First-principles data

GLLB-SC gives ordered SnS1.5Se0.5 in Ima2 ((001) plane strained biaxially by -3%) a calculated smallest direct gap of 1.326 eV.
HSE06 hybrid DFT predicts that ordered Mg0.2Zn0.8S0.2Se0.8 in R3m has a calculated smallest direct gap of 2.611 eV.
r2SCAN meta-GGA gives Fr2NbSeI5 in I4mm a calculated smallest direct gap of 0.893 eV.
HSE06 hybrid DFT gives La4S2TeSeH4 in C2/m (+1.5% biaxial (010) strain at constant perpendicular cell length) a calculated smallest direct gap of 2.834 eV.
DFT (PBEsol) gives RbAgZrF6 in P312 a calculated smallest direct gap of 3.333 eV.
evGW0@r2SCAN gives ordered In0.25Ga0.25Al0.5N in I-42m ((001) plane strained biaxially by -1.2%) a calculated smallest direct gap of 3.419 eV.
HSE06 hybrid DFT gives InGa3Al2Sb6 in C222 a calculated smallest direct gap of 1.077 eV.
HISS predicts that Cu2InGaS4 in I-4 has a calculated smallest direct gap of 2.385 eV.
DD-r2SCANH gives YScF6 in Fm-3m a calculated smallest direct gap of 13.36 eV.
MS0 gives Ag2PbCl4 in C2/m (at the lattice parameters of Ag2PbBr4) a calculated smallest direct gap of 3.031 eV.
r2SCAN50 predicts that Cs2ZnPbCl6 in Fm-3m has a calculated smallest direct gap of 7.027 eV.
mBJ gives alpha-quartz germania in P3121 (+2.25% shear, axes [1-100] and [11-20]) a calculated smallest direct gap of 5.887 eV. When unstrained GeO2 (hexagonal, quartz type, P3121) is measured, the band gap is 6.6 eV.
HSE06 hybrid DFT predicts that ordered AgGa0.5Al0.5O2 in I-4 has a calculated smallest direct gap of 2.242 eV.
HSE06 hybrid DFT predicts that germanium selenide (GeSe) in R-3m has a calculated smallest direct gap of 0.403 eV. In experiments on GeSe (orthorhombic layered, Pnma), the smallest direct gap is 1.21 eV (300 K, photoreflectance).
r2SCAN meta-GGA predicts that cesium niobate (CsNbO3) in P4mm has a calculated smallest direct gap of 2.991 eV.
HSE03 gives BaNaAuF6 in C2 a calculated smallest direct gap of 3.727 eV.